TeMoO6 (Pmm2, No. 25), at 6 GPa / DFT (PBE) (remark: doubtful) / D(E) averaged from about 0.2 eV below to about 0.2 eV above EF: 0.058 states/eV per atom
Rb4GaNbF12 (P-3m1) / PET-MAD-S 1.6 (machine-learned potential) / G_VRH: 11.12 GPa / Young's modulus (Voigt–Reuss–Hill average): 28.21 GPa / C11: 49.83 GPa / C12: 17.71 GPa / C13: 9.53 GPa / C33: 24.46 GPa
Ta2MgO6 (P42/mnm, No. 136), ε_[001] = +2.4%, uniaxial / DFT (PBEsol) / cell parameter a: 4.695 Å / unit cell dimension c: 9.401 Å / mass density: 7.727 g/cm3 / ⟨dNN⟩: 1.997 Å / smallest first-neighbour distance of tantalum: 1.983 Å / maximum distance from Ta to its first-shell neighbors: 2.009 Å [measured: unstrained Ta2MgO6 (trirutile, P42/mnm): a = 4.713, c = 9.187 Å]
AgCo (Cmmm, No. 65) / DFT-LDA / D(E) averaged from about 0.2 eV below to about 0.2 eV above EF: 1.268 states/eV per atom / average electron speed at the Fermi level: 2.931 10⁵ m/s / spin polarisation near the Fermi level: -76.15 % / maximum spin magnetic moment on a single atom: 1.678 μ_B
WSeTe, sheet / DFT (PBEsol) (remark: doubtful) / ionisation energy: 5.3 eV
Co4HfZrSi4 (Cmmm), +1.5% uniaxial strain along [010] / r2SCAN meta-GGA / D(E) averaged from about 0.2 eV below to about 0.2 eV above EF: 0.442 states/eV per atom
TiSiO4 (P2, No. 3) / PBEsol0 / calculated band gap: 6.0 eV
CuHgBr2 (P-4m2, No. 115) / PBE+D4 (remark: without LO-TO splitting) / maximum zone-center phonon frequency (no LO-TO splitting): 154 cm-1
ordered CdS0.6Se0.4 (R3m, No. 160), (0001)-plane biaxial strain: +2% / Stillinger-Weber (force field) (remark: without LO-TO splitting) / maximum zone-center phonon frequency (no LO-TO splitting): 361 cm-1
vacancy-ordered double perovskite Rb2SeBr6 (Fm-3m) / SCAN (remark: doubtful: it includes the strain energy of another functional's geometry) / enthalpy of formation: -1.2 eV atom⁻¹
Ga2S3 (Imm2, No. 44), at 6 GPa / DFT-LDA / calculated minimum vertical band gap: 1.448 eV [measured: Ga2S3 (Cc) at ambient pressure: band gap 3.2 eV]
V3NbSi3Ge (Pm, No. 6) / DFT (PBEsol) / average distance from the V site to its 12 nearest neighbors: 2.708 Å
Ni6BAs2 (P-62m, No. 189), lattice fixed to that of Ni6BSi2 / DFT (PBEsol) / ⟨dNN⟩: 2.204 Å / average distance from the As site to its 9 nearest neighbors: 2.356 Å
marcasite-type RuSb2 (Pnnm, No. 58), (001)-plane biaxial strain: +1.2% / PET-MAD-S 1.6+D3(BJ) (machine-learned potential) / ΔE vs. the undeformed cell: 6.346 meV atom⁻¹ / average in-plane stress (σxx + σyy)/2 (tensile > 0): 3.901 GPa
YAgCs2I6 (Fm-3m, No. 225) / AM05 / average volume per atom: 43 A^3/atom
CuSr2O2Br2 (I4/mmm, No. 139), ε_[001] = +1.5%, uniaxial / PBE+D3(BJ) (remark: doubtful) / uniaxial stress (+ tensile, − compressive): 0.224 GPa
ordered AlAs0.5Sb0.5 (P3m1, No. 156), uniaxially strained by +2% along [0001], zero transverse strain / DFT (PBE) / ⟨dNN⟩: 2.565 Å / smallest first-neighbour distance of aluminum: 2.527 Å / maximum distance from Al to its first-shell neighbors: 2.730 Å
ordered Si0.5Ge0.5 (P3m1, No. 156) / PET-OMat-S (machine-learned potential) / average volume per atom: 22 A^3/atom
TiN (Fm-3m), at 9 GPa / MS2 / average volume per atom: 9 A^3/atom [measured: TiN (Fm-3m) at ambient pressure: volume 9.49 Å³/atom (diffraction)]
HfO2 (Pbcn) / DFT (PBEsol) (remark: without LO-TO splitting) / maximum zone-center phonon frequency (no LO-TO splitting): 785 cm-1 [measured: HfO2 (P21/c): highest zone-centre phonon 773 cm⁻¹ (Raman scattering)]
anti-CdCl2-type Cs2O, (0001)-plane biaxial strain: -1.2% / DFT (PBEsol) / cell parameter a: 4.075 Å / unit cell dimension c: 20.94 Å / mass density: 4.661 g/cm3 / ⟨dNN⟩: 2.808 Å / smallest first-neighbour distance of cesium: 2.808 Å / maximum distance from Cs to its first-shell neighbors: 2.808 Å [measured: unstrained Cs2O (anti-CdCl2 type, R-3m): a = 4.256, c = 18.99 Å (single crystal, single-crystal X-ray diffraction); unstrained Cs2O (hexagonal, R-3m): density 4.65 g/cm³ (298 K)]
NbSSe (R3m, No. 160) / vdW-DF-C09 / average volume per atom: 20 A^3/atom
Hg2Pb3S3Se2 (R3m, No. 160) / PET-OMat-S (machine-learned potential) (remark: without LO-TO splitting) / maximum zone-center phonon frequency (no LO-TO splitting): 205 cm-1
ReMoS2Se2, sheet, -0.75% in-plane biaxial strain / PBE+SOC / calculated band gap: 0.0 eV
Pb3Si (P3m1, No. 156) / DFT (PBEsol) / enthalpy of formation: 0.5 eV atom⁻¹
Sc2GeSiO7 (Cm, No. 8), (001)-plane biaxial strain: -1.5% / MACE-MPA-0+D3(BJ) (machine-learned potential) / average volume per atom: 12 A^3/atom
CoSmCaO4 (Cmc21, No. 36) / PBE+U / average volume per atom: 12 A^3/atom
Al2GaB3N6 (Cm, No. 8), ε_[010] = -0.75%, uniaxial / SevenNet-l3i5+D3(BJ) (machine-learned potential) / ΔE vs. the undeformed cell: 0.716 meV atom⁻¹ / uniaxial stress (+ tensile, − compressive): -3.564 GPa
SnTiSr2O6 (P4/mmm, No. 123), ε_[100] = -0.5%, uniaxial / DFT (PBEsol) / unit cell dimension c: 3.998 Å / mass density: 5.773 g/cm3 / ⟨dNN⟩: 2.126 Å / smallest first-neighbour distance of strontium: 2.797 Å / maximum distance from Sr to its first-shell neighbors: 2.818 Å / average Poisson strain: 0.130 %
GaN, (0001)-plane biaxial strain: -0.5% / GFN1-xTB (tight binding) / average volume per atom: 13 A^3/atom [measured: unstrained GaN (P63mc): volume 11.52 Å³/atom (diffraction)]
RbLiTa2O6 (Amm2) / DFT (PBE) / enthalpy of formation: -2.6 eV atom⁻¹
NiCoSi2 (Pmc21, No. 26), at 9 GPa / DFT-LDA / D(E) averaged from about 0.2 eV below to about 0.2 eV above EF: 0.333 states/eV per atom